First-principles data

When SnTi8Ca7O24 (I-4m2, No. 119) is calculated with the Bethe-Salpeter equation (on r2SCAN's bands), the lowest singlet exciton binding energy from the Bethe–Salpeter equation is 0.344 eV and the singlet–triplet energy gap ΔEST is 24.3 meV.
When SnBi4Te7 (P-3m1, No. 164) is calculated with r2SCAN+rVV10, the volume per atom is 34.4 Å³ per atom.
When FeLa2O5(10-2) surface (P2_1/c, No. 14) is calculated with the study of adsorption in HSE06+D4 (starting from r2SCAN's structures), the E_ads of OH (HSE06+D4) is 1.60 eV.
When Al3Cu2Ca (P6/mmm, No. 191) is calculated with r2SCAN, the ΔEf is -0.36 eV atom⁻¹.
We ran HSE06 (on a learned potential's structures, which DFT didn't relax again where its forces were small, with any size correction from that potential's own relaxations, and in HSE06's lattice) on VZnBiO5 (P2_1/c, No. 14) and found that its copper interstitial migration energy along the most favorable pathway (HSE06) is 0.538 eV.
We ran r2SCAN on Hf4C3 (R-3m) and found that its ρ_calc is 12.52 g/cc, its ΔE vs. competing phases is 37 meV atom⁻¹, its cohesion energy is 7.90 eV atom⁻¹ and its N(EF) is 0.37 per eV per atom.
We ran r2SCAN on CoFe2B2 (Cmmm, No. 65) and found that its maximum atomic magnetic moment μ_max is 2.42 μ_B, its μ0M is 1.73 T, its spin polarization ratio at the Fermi energy (absolute value) is 47 % and its energy advantage of parallel spin alignment over the best alternative arrangement is 10 meV per magnetic atom.
We ran r2SCAN on Rh3Mg (Pm-3m, No. 221) and found that its ΔEf is -0.20 eV atom⁻¹.
When In2SeS (P3m1, No. 156) is calculated with rev-vdW-DF2, the sliding barrier ΔE_slide is 2.10 meV/Å² and the sliding energy barrier (higher value if there are two interlayer gaps) is 2.10 meV/Å².
We ran r2SCAN+rVV10 on Zr3Ba2S8(42-1) surface (C2/m, No. 12) and found that its surface energy σ is 0.57 J/m2.
We ran HSE06 on Sr3Fe3NbSi2O14 (P321) (remark: the magnetic order is undecided) and found that its maximum atomic magnetic moment μ_max is 3.85 μ_B, its μ0M is 0.19 T and its energy advantage of parallel spin alignment over the best alternative arrangement is -19 meV per magnetic atom. Experiment gives Sr3Fe3NbSi2O14 (P321) an ordered moment of 3.87 μB (for Fe, 1.8 K, neutron powder diffraction).
When Rh4FeSi2(101) surface (Pnma, No. 62) is calculated with r2SCAN, the surface energy σ is 2.14 J/m2.
We ran r2SCAN on NbSmN2 (Pnma, No. 62) (remark: 4f levels left out) and found that its calculated VBM–CBM gap is 0.00 eV.
When Hf2Ge(10-11) surface (P-62m, No. 189) is calculated with r2SCAN, the surface energy σ is 2.14 J/m2.
We ran G₀W₀@r2SCAN on ZrSmF7 (P2_1, No. 4) (remark: 4f levels left out) and found that its smallest direct energy gap from single-shot GW with r²SCAN orbitals and eigenvalues is 11.03 eV and its Eg,dir − Eg (G0W0 on r2SCAN) is 0.04 eV.
We ran r2SCAN+rVV10 on S2O5F2(103) surface (P-42_1c, No. 114) (remark: perhaps lowered by a distortion) and found that its surface energy σ is 0.12 J/m2.
When La on Zr's site in ZrO2 (Pca21) is calculated with r2SCAN, against HSE06's band edges, the acceptor ionization energy ΔEA from the valence band edge is 0.87 eV and the energy separation between the deepest defect level and the nearest band edge is 0.87 eV.
When ZnIn2PbP4 (I-42m) is calculated with G₀W₀@r2SCAN (with r2SCAN's spin-orbit coupling added), the calculated Eg^dir (G0W0+SOC) is 0.61 eV and the calculated minimum direct gap minus fundamental gap from G0W0 with spin-orbit coupling is 0.00 eV.
We ran r2SCAN on Be2Pd3Li3(11-20) surface (P-62m, No. 189) and found that its surface energy σ is 1.08 J/m2.
When SnMgCu2Te4 (I-4, No. 82) is calculated with HSE06, the calculated direct band gap is 0.78 eV and the calculated fundamental gap including spin–orbit effects is 0.50 eV.
When Cu4Al4MoO32S7 (Cm, No. 8) is calculated with r2SCANh, the calculated VBM–CBM gap is 2.79 eV.
We ran r2SCAN on AlTi3B4 (Pmmm, No. 47) and found that its ρ_calc is 4.33 g/cc, its ΔE vs. competing phases is 38 meV atom⁻¹, its cohesion energy is 6.20 eV atom⁻¹ and its N(EF) is 0.35 per eV per atom.
When V_O× in Sr3GeO5 (I4cm, No. 108) (O-rich) is calculated with r2SCAN, the energy of formation is 4.01 eV.
We ran the study of adsorption in HSE06+D4 (starting from r2SCAN+rVV10's structures) on Cu5NaBr12(-111) surface (P-1, No. 2) and found that its E_ads of CO (HSE06+D4) is -0.15 eV.